Q: What does r²SCAN give for Zr5Sn3 [P6_3/mcm]?
A: The computed E_gap is 0.0 eV.
As measured, Zr5Sn3 (P63/mcm) has a band gap of 0 eV (a metal, no gap).

Task: estimate the GGA-PBEsol result for TiAl3N4 [Pm-3m].
Answer: computed E_gap 0.0 eV

Q: What does GFN1-xTB (tight binding) give for MoSSe [P-6m2] (under uniaxial strain of -0.5% in the [0001] direction) (remark: doubtful: it relaxed to a cell whose proportions differ from the given one's by over 8%)?
A: The computed E_gap is 0.5 eV.
Experimentally, MoSSe (P3m1) has an optical gap of 1.68 eV (film, 1 layer, photoluminescence).

Q: What does HSE06@PBE give for YAlO3 [R-3c] (+1.5% biaxial strain in the (0001) plane)?
A: The computed E_gap is 6.9 eV.

Q: What does r²SCAN give for C54 TiSi2 [Fddd] (at 2.5 GPa)?
A: The computed E_gap is 0.0 eV.
When TiSi2 (face-centred orthorhombic, Fddd) at ambient pressure is measured, the band gap is 0 eV (a metal, no gap).

Task: estimate the GGA-PBE result for Hf2TiNiSi8 [Pm] ((001) in-plane biaxial strain of +4.5%).
Answer: computed E_gap 0.0 eV

Task: estimate the r2SCAN+rVV10 result for MoRu11 [R32].
Answer: computed E_gap 0.0 eV

Q: What does GGA-PBEsol give for Cd2SeTe [P3m1]?
A: The computed E_gap is 0.2 eV.